First-principles data

r²SCAN gives neutral nickel on the ruthenium site in RuNiAgAl2 (I4mm, tetragonal) (cell size N_atoms = 25) a near-Fermi-level density of states (DOS, window half-width ≈ 0.4 eV) of 0.401 states/eV per atom. GGA-PBEsol predicts that a neutral fluorine vacancy in rutile-type NiF2 (cell size N_atoms = 24) has a total spin magnetic moment of the cell of 0.943 μ_B and a largest local magnetic moment (spin contribution) of 1.560 μ_B. SevenNet-l3i5+D3(BJ) (machine-learned potential) predicts that a neutral Bi-on-Se antisite (next to 3 Bi and 3 Sb) in BiSb3Se3Te3 (Cm) (30-atom cell, from the pure elements) has a defect formation energy of 1.40 eV. MACE-MPA-0 (machine-learned potential) predicts that a neutral silver vacancy (8-fold site) in β-Ag2Te (P21/c, monoclinic) (silver-rich, 24 atoms/cell) has a defect formation energy of -0.03 eV. PET-OMat-S (machine-learned potential) predicts that NaLiSe2 (P3m1, trigonal) has a formation energy per atom of -0.84 eV per atom. GGA-PBEsol gives lacunar spinel V4GaS8 (F-43m, cubic) a mean atomic volume of 16.9 A^3/atom. As measured, it has a volume of 17.34 Å³/atom (diffraction). GGA-PBE predicts that PdPtCd4Zn2 (Pmm2, orthorhombic) has a mean atomic volume of 17.9 A^3/atom. rev-vdW-DF2 gives a two-dimensional structure of MoSeTe (P3m1, trigonal) (1 ML) a calculated E_gap of 1.33 eV. rev-vdW-DF2 gives WMo3S4Te4 (Pm, monoclinic) a calculated widest band gap in the vicinity of the Fermi level of 0.533 eV and a calculated HOMO-LUMO gap of 0.533 eV. GGA-PBE gives the (010) surface plane of TaNbAsP (Imm2, orthorhombic) (6.8 Å thick film) an E_vac − EF of 4.66 eV. PBEsol+D3 predicts that the (11-20) surface plane of In2PAs (R3m, rhombohedral) (10.7 Å thick film) has an E_vac − E_CBM of 4.28 eV. GGA-PBEsol gives the (110) surface plane of zircon-type BiVO4 (5.2 Å thick film) a valence band maximum below the vacuum level of 7.75 eV. LDA gives the (111) surface of L12 Pt3Zn (Pm-3m) (8.9 Å film) a mean nearest-neighbour distance of 2.683 angstrom, a slab thickness between the outermost nuclei of 6.752 angstrom and a closest atom–atom distance of 2.673 angstrom. HSE06@PBE gives YLuNb2O8 (P1, triclinic) a calculated E_gap of 4.89 eV. r²SCAN predicts that La3Y3Nb2O14 (C2) has a mean atomic volume of 14.0 A^3/atom. revPBE gives the (111) surface of Ni (Fm-3m) (9.9 Å film) a net magnetization of 0.67 μ_B/atom. r²SCAN predicts that a neutral boron vacancy in cristobalite-type BPO4 (I-4, tetragonal) (cell size N_atoms = 48) has a total spin magnetic moment of the cell of 3 μ_B and a largest local magnetic moment (spin contribution) of 0.462 μ_B. GGA-PBEsol gives CoNiSi4 (R-3m, rhombohedral) a lattice parameter along the a axis of 3.771 angstrom and a lattice constant c of 18.50 angstrom. GGA-PBEsol gives the (001) surface plane of C54 TiSi2 (Fddd, orthorhombic) (6.4 Å thick film) a mean nearest-neighbour distance of 2.530 angstrom, a slab thickness between the outermost nuclei of 4.302 angstrom and a closest atom–atom distance of 2.512 angstrom. MACE-MPA-0 (machine-learned potential) predicts that NaLiTaNbO6 (R3, rhombohedral) has a Debye temperature ΘD from the average sound velocity of 460.5 K. GGA-PBEsol gives the (11-20) surface plane of Ga2AlN3 (P3m1, trigonal) (9.5 Å thick film) a valence band maximum below the vacuum level of 5.77 eV. PBE+D3 gives the (11-20) surface of InAlO3 (R3c) (7.7 Å film) (remark: doubtful: it includes the strain energy of another functional's geometry) a surface energy σ of 1.46 J/m2. LDA gives MgCdZn2Se3S (Cm, monoclinic) a mean atomic volume of 23.4 A^3/atom. PBEsol+D3 predicts that GaAlO3 (R3c, rhombohedral) has a calculated Eg^dir of 3.600 eV. Experiment gives GaAlO3 (alloy, R-3c) a band gap of 6.45 eV (film, XPS energy-loss onset).